Computed values

SiGe3O8 (Immm), -1.5% biaxial strain in the (001) plane; HSE06@PBE; theoretical direct gap E$_{g}$,dir: 4.611 eV
rhombohedral Mg$_{2}$Mn$_{3}$AlSe$_{8}$ (R$\bar{3}$m, rhombohedral); vdW-DF-cx (remark: doubtful: it includes the strain energy of another functional's geometry); ΔE$_{f}$: -0.70 eV/atom
PtNi2 (I4/mmm); PET-OMat-S (machine-learned potential) (remark: without LO-TO splitting); highest-frequency Γ mode without LO–TO splitting: 254 cm-1
tetragonal Rb$_{2}$V$_{4}$O$_{9}$ (P4$_{2}$/m, tetragonal); r2SCAN; theoretical band gap on the k-point mesh, which may exceed the true gap (0 if below 0.1 eV): 1.30 eV
zirconium nitride chloride, 2D slab; WC; EA: 4.56 eV
trigonal HfSeTe (P3m1, trigonal), at a pressure of 2 GPa; PBE+D3(BJ); atomic volume: 25.1 Å3/atom
tetragonal Cs$_{2}$CdNiF$_{6}$ (P4/mmm, tetragonal); PBE+U; largest local magnetic moment (spin contribution): 1.840 μB
zinc-blende cadmium oxide; LDA; theoretical density: 6.764 g/cm^3; ⟨d$_{NN}$⟩: 2.171 Å; a-axis length: 5.015 Å; average Cd-site bond length (4 nearest neighbors): 2.171 Å [experiment: CdO (rock-salt, Fm-3m): density 8.2 g/cm³]
trigonal WSSe (P$\bar{3}$m1, trigonal), +2.4% biaxial strain parallel to (0001); GW (G0W0@PBE) (remark: doubtful); theoretical E$_{g}$: 1.35 eV [experiment: WSSe (P3m1): optical gap 1.84 eV (film, 1 layer, photoluminescence band centre)]
low quartz (silica), +1% biaxial strain parallel to (0001); PBE0@PBE; theoretical E$_{g}$: 8.24 eV [experiment: unstrained SiO2 (quartz, P3121): band gap 9.0 eV (approximate)]
MgCuAl4O8 (F-43m); PW91; net magnetization: 0.07 μB/atom
B2 zirconium cobalt (Pm$\bar{3}$m, cubic); r2SCAN; electronic DOS in a window of about ±0.2 eV centered on the Fermi energy: 0.538 states/eV per atom; avg. Fermi velocity v$_{F}$: 5.376 10⁵ m/s; spin polarisation near the Fermi level: 58.06 %; largest local magnetic moment (spin contribution): 1.446 μB